Simulation summary

NbS2Cl2 in C2/m (-1.2% uniaxial strain along [001]) was studied in PBE+D3(BJ), where its mean atomic volume equals 21.0 A^3/atom. Experimentally, unstrained NbS2Cl2 (C2/m) has a volume of 21.90 Å³/atom (diffraction).
BaSr2Ti3O9 in P4/mmm (+0.8% biaxial strain in the (001) plane) was studied in GGA-PBEsol, where its mean atomic volume equals 12.1 A^3/atom.
Ca2SSe in P-6m2 was studied in SevenNet-0 (machine-learned potential), where its mean atomic volume equals 30.8 A^3/atom.
Within SevenNet-0 (machine-learned potential), B1 indium mononitride (at 10 GPa) is found to have a mean atomic volume of 12.4 A^3/atom. Measurements on InN (P63mc) at ambient pressure find a volume of 15.39 Å³/atom (diffraction).
IrYC2 in Amm2 was studied in GGA-PBE, where its mean atomic volume equals 13.7 A^3/atom.
Within PET-MAD-S 1.6 (machine-learned potential), Si5C3Ge2 in I-4m2 (+2.4% uniaxial strain along [001]) is found to have a mean atomic volume of 13.9 A^3/atom.
CuNiAl in P3m1 was studied in SevenNet-0 (machine-learned potential), where its mean atomic volume equals 12.5 A^3/atom.
Within GGA-PBE, CdSn2MgO4 in Pm is found to have a mean atomic volume of 18.1 A^3/atom.
Within PET-OMat-S+D3(BJ) (machine-learned potential), HfZr2S6 in P-3m1 is found to have a mean atomic volume of 18.3 A^3/atom.
Within GGA-PBEsol, TiTa4Ru5 in P4/mmm is found to have a mean atomic volume of 15.2 A^3/atom.
Within LDA, GaInCu2Se4 in I-4 (+2% biaxial strain in the (001) plane) is found to have a mean atomic volume of 23.0 A^3/atom.
monoclinic hafnium(IV) oxide in P2_1/c (+3% biaxial strain in the (001) plane) was studied in GGA-PBEsol, where its mean atomic volume equals 11.8 A^3/atom. Measurements on unstrained HfO2 (P21/c) find a volume of 11.53 Å³/atom (diffraction).
Within PET-OMAD-S (machine-learned potential), Mo4W3 in R3m (+1.5% uniaxial strain along [0001]) is found to have a mean atomic volume of 15.6 A^3/atom.
Within GGA-PBEsol, zinc monoselenide (ZnSe) in P6_3/mmc is found to have a mean atomic volume of 18.8 A^3/atom. As measured, ZnSe (F-43m) has a volume of 22.76 Å³/atom (diffraction).
Within GFN1-xTB (tight binding), tetragonal platinous sulfide (remark: doubtful: it relaxed to a cell whose proportions differ from the given one's by over 8%) is found to have a mean atomic volume of 18.6 A^3/atom. Measurements on it find a volume of 18.36 Å³/atom (diffraction).
PdPtFe2 in Pmmm was studied in EAM (force field), where its mean atomic volume equals 13.0 A^3/atom.
Within GGA-PBE, MoHfO5 in Pmn2_1 (+2.4% uniaxial strain along [010]) is found to have a mean atomic volume of 14.7 A^3/atom.
K2TaVO6 in P4/mmm was studied in GGA-PBEsol, where its mean atomic volume equals 11.9 A^3/atom.
Bi2NbAlCl2 in P2/m was studied in r2SCAN+rVV10, where its mean atomic volume equals 25.2 A^3/atom.
Within LDA, HfSSe in P3m1 is found to have a mean atomic volume of 22.2 A^3/atom.
In2Ga3AlN6 in Cm (+1.2% biaxial strain in the (100) plane) was studied in MACE-MPA-0+D3(BJ) (machine-learned potential), where its mean atomic volume equals 12.7 A^3/atom.
Within PET-OMat-S (machine-learned potential), tetragonal lead(II) titanate in P4mm (-1.5% biaxial strain in the (001) plane) (remark: doubtful: it relaxed to a cell whose proportions differ from the given one's by over 8%) is found to have a mean atomic volume of 14.0 A^3/atom. In experiments on unstrained PbTiO3 (P4mm), the volume is 12.67 Å³/atom (158 K, diffraction).
Within LDA, Se3Cl2 in P2_1/c (-2.4% uniaxial strain along [100]) is found to have a mean atomic volume of 23.1 A^3/atom.
cubic barium metastannate in Pm-3m (+1% uniaxial strain along [001]) was studied in r²SCAN, where its mean atomic volume equals 14.2 A^3/atom. When unstrained BaSnO3 (Pm-3m) is measured, the volume is 13.87 Å³/atom (diffraction).